Computed values

laurite (RuS2) | r²SCAN | volume 15 Å³/atom; vs measured: volume 14.72 Å³/atom (diffraction)